Computed values

Compound  Space group  Case  Method  Remark  Result  measured
InGaAl₄As₆  Pm  -  DD-PBE0  -  computed widest gap near the Fermi level 1.652 eV; computed gap between filled and empty levels 1.652 eV  -
Sc3AuO6  P-1  -  r2SCAN+D3(BJ)  -  computed widest gap near the Fermi level 2.249 eV; computed gap between filled and empty levels 2.249 eV  -
Li₂TlBiCl₆  R-3  neutral Cl vacancy (VCl), supercell size: 30 atoms  PBEsol  -  computed widest gap near the Fermi level 1.806 eV; computed gap between filled and empty levels 0.605 eV  -
ordered Sn₀.₂₅Ge₀.₇₅Te  Pm  -  LDA  -  computed widest gap near the Fermi level 0.372 eV; computed gap between filled and empty levels 0.372 eV  -
chalcopyrite MgSiAs2  I-42d  Sc substituting for Mg, 1 in 16  r2SCAN+rVV10  doubtful: the moment doesn't fit the electron count, so bands are partly filled on this k-mesh  computed widest gap near the Fermi level 1.446 eV; computed gap between filled and empty levels 0.000 eV  undoped MgSiAs2 (I-42d): optical gap = 1.83 eV (at an unstated temperature)
La₂MoO₆  I4₁/acd  Ru at the Mo position (RuMo), sublattice concentration 1/4  DD-PBE0  -  computed widest gap near the Fermi level 2.954 eV; computed gap between filled and empty levels 2.954 eV; net spin moment of the cell 2 μB; largest spin moment on one atom 1.157 μB  La2MoO6 (I41/acd): optical gap = 3.65 eV (at an unstated temperature, by reflection spectroscopy, on a powder)
CaP₂O₄H₄  C2/c  neutral H vacancy (VH) (site 1 of 2), supercell size: 66 atoms  r2SCAN+D3(BJ)  -  computed widest gap near the Fermi level 2.430 eV; computed gap between filled and empty levels 2.142 eV  -
BiTaO₄  P-1  Fe at the Ta position (FeTa) (site 2 of 2), dopant: Fe, 25%  HSE06  -  computed widest gap near the Fermi level 2.057 eV; computed gap between filled and empty levels 2.057 eV; net spin moment of the cell 5 μB; largest spin moment on one atom 4.139 μB  undoped BiTaO4 (P-1): band gap = 2.77 eV (powder, UV-visible diffuse reflectance)
ZrSe₂I₂  -  2D form  WC  -  computed widest gap near the Fermi level 1.330 eV; computed gap between filled and empty levels 1.330 eV  -
CsK₂Br₃  P-3m1  Se at the Br position (SeBr) (next to 6 K), sublattice concentration 1/12  HSE06  -  computed widest gap near the Fermi level 2.554 eV; computed gap between filled and empty levels 1.692 eV; net spin moment of the cell 1 μB  -
ZnPSeS2  -  sheet  HSE06  -  computed widest gap near the Fermi level 3.019 eV; computed gap between filled and empty levels 3.019 eV  -
Rb₂NaLiTe₂  P-4m2  Br at the Te position (BrTe), sublattice concentration 1/8  TM  -  computed widest gap near the Fermi level 1.920 eV; computed gap between filled and empty levels 0.000 eV  -
Y₂CI₂  -  2D form  HISS  -  computed widest gap near the Fermi level 1.546 eV; computed gap between filled and empty levels 1.546 eV  -
SnGe15  Amm2  -  HSE06  -  computed widest gap near the Fermi level 0.499 eV; computed gap between filled and empty levels 0.499 eV  -
Zr2PtS6  P-3m1  -  HSE06+D3(BJ)  -  computed widest gap near the Fermi level 1.204 eV; computed gap between filled and empty levels 1.204 eV  -
Li2B2S5  Cmcm  Sb substituting for S (site 1 of 3), 1 in 30  HSE06  -  computed widest gap near the Fermi level 1.484 eV; computed gap between filled and empty levels 1.462 eV; net spin moment of the cell 1 μB; largest spin moment on one atom 0.192 μB  -